r2SCAN+rVV10 run on ceria (CeO2) (Fm-3m) finished: volume per atom = 13.3 Å³ per atom; vs experiment: volume 13.20 Å³/atom (diffraction)
DFT-r2SCAN run on Ga4BAs3Sb2 (Cm) finished: volume per atom = 22.9 Å³ per atom
DFT-HSE06 run on MgZr₂N (C2/m) (remark: doubtful) finished: volume per atom = 17.9 Å³ per atom
DFT-r2SCAN run on rutile-type ZrO₂ (P4₂/mnm) finished: volume per atom = 12.9 Å³ per atom; vs experiment: ZrO2 (P21/c): volume 11.74 Å³/atom (diffraction)
PET-OMat-S (machine-learned potential) run on LaHfGe (P4/nmm) finished: volume per atom = 25.4 Å³ per atom
DFT (LDA) run on HfMnRuRh (F4̄3m) finished: volume per atom = 14.5 Å³ per atom
HSEsol run on Mg₂Ti₂Au₂AgZn (P4̄m2) finished: volume per atom = 16.4 Å³ per atom
DFT-PBEsol run on BaScCu₂Ge₂ (P3̄m1) finished: volume per atom = 20.1 Å³ per atom
DFT-r2SCAN run on ScIn₄N₅ (I4/m) finished: volume per atom = 12.4 Å³ per atom
SOGGA run on Zr₅Te (C2/m) (remark: doubtful: it relaxed to a cell whose proportions differ from the given one's by over 8%) finished: volume per atom = 21.8 Å³ per atom
Stillinger-Weber (force field) run on HgZn₃S₂Se₂ (Pm), +1% uniaxial strain parallel to [100] finished: volume per atom = 22.7 Å³ per atom
r2SCAN+D3(BJ) run on Hf₂Ti₂SSe₇ (P3m1), biaxial ε∥ = +1%, (0001) plane finished: volume per atom = 23.5 Å³ per atom
PET-OMat-S+D3(BJ) (machine-learned potential) run on zinc-blende AlSb, biaxial ε∥ = +2%, (111) plane finished: volume per atom = 30.0 Å³ per atom; vs experiment: unstrained AlSb (F-43m): volume 28.86 Å³/atom (diffraction)
PET-OMat-S (machine-learned potential) run on Ag₂CdGeSe₃Te (Cm), biaxial ε∥ = +1.6%, (010) plane finished: volume per atom = 29.2 Å³ per atom
PET-OMAD-S (machine-learned potential) run on K7NaSe4 (P-43m) finished: volume per atom = 35.4 Å³ per atom
MN15 run on Cd₂PAt (I4̄2d) finished: volume per atom = 32.9 Å³ per atom